Computed values

Experimentally, SrS (Fm-3m) at ambient pressure has a volume of 27.14 Å³/atom (diffraction). Calculations on B2 strontium sulfide (pressure: 1.5 GPa) with PBEsol yield a volume of 23 Å^3/atom.